Crystal, Space group, System, Theory, Remark, Computed band gap [eV], expt.
HgBa2As2, #36, -, LDA, -, 0.00, -
HfZr2TiN4, C2/m, -, HSE06, -, 0.00, -
Sb2AsTe2, C2/m, -, rev-vdW-DF2, -, 0.00, -
Rh7Nb3, #12, -, HSE06, -, 0.00, -
PdRhLaP2, #129, -, HSE06, -, 0.00, -
MoWTi2C4, #160, -, HSEsol, -, 0.00, -
PtAu8Ag6, R-3, -, HSE06, -, 0.00, -
RbCdSbBr6, P312, -, DD-r2SCANH, -, 4.78, -
YSiO, R-3m, "(11-20) surface, 9.4 Å film", HSE06, -, 0.00, -
TlAgO2, #166, -, MGGAC, -, 0.00, -
Na3TaS4 (sodium tetrathiotantalate), #121, "(100)-oriented surface, 6.2 Å film", HSE06, -, 3.60, -
BiSc6O12(10-11), #148, 11.9 Å film, HSEsol, -, 0.00, -
ReTe2 (rhenium ditelluride), #2, "isolated sheet, 1 layer", HSE12, -, 1.71, -
Hg2CdTe3, #22, -, HSE06, -, 0.00, -
Pd6ScGe2, #189, -, HSE06, -, 0.00, -
NiPt2Ti3Ge3(010), #44, 12.3 Å film, HSE06, -, 0.30, -
HfAu, Pmma, -, HSE06, doubtful: it relaxed to a cell whose proportions differ from the given one's by over 8%, 0.00, -
LiTlZnSe2, C2/m, "(110) surface, 11.6 Å film", r²SCAN, -, 2.03, -
Al3Au3La(100), #59, 8.8 Å film, PBEsol, -, 0.00, -
Ta2Al, I4/mcm, "(101) surface, 13.9 Å film", HSE06, -, 0.00, "bulk Ta2Al (P42/mnm): band gap 0 eV (metallic, no gap)"
RuMnCaSi2(100), #119, 4.0 Å film, BEEF-vdW, -, 0.00, -
ordered GaP0.6As0.4(100), #44, 7.8 Å film, r²SCAN, -, 1.45, "bulk GaP0.6As0.4 (alloy, F-43m): band gap 2.1 eV (300 K)"
Cd4SiGeSe8, Amm2, -, HSE06, -, 2.38, -
Zr6C2N, -, "(101) thin film, about 10 Å thick ({301} on the underlying tetragonal axes), with Ge for the outermost C", HSE06, -, 0.00, -
RhNbAs2(001), #62, 12.7 Å film, HSE06, -, 0.00, -
ordered AlP0.2Sb0.8(100), #82, 14.2 Å film, r²SCAN, -, 0.40, -
K2RbFrBr3Cl, #6, -, PBEsol, -, 4.17, -
Ti6In2O, Fm-3m, -, r²SCAN, -, 0.17, -
Nb2Mo3S7Se3, Cm, "sheet, 1 layer", SOGGA, -, 0.18, -
ZrCu2Rb2S4(010), #12, 7.6 Å film, HSE06, -, 2.52, -
CdTlBr3, #62, -, r²SCAN, -, 3.24, -
Mo3NbTa2(110), #123, 4.5 Å film, HISS, -, 0.00, -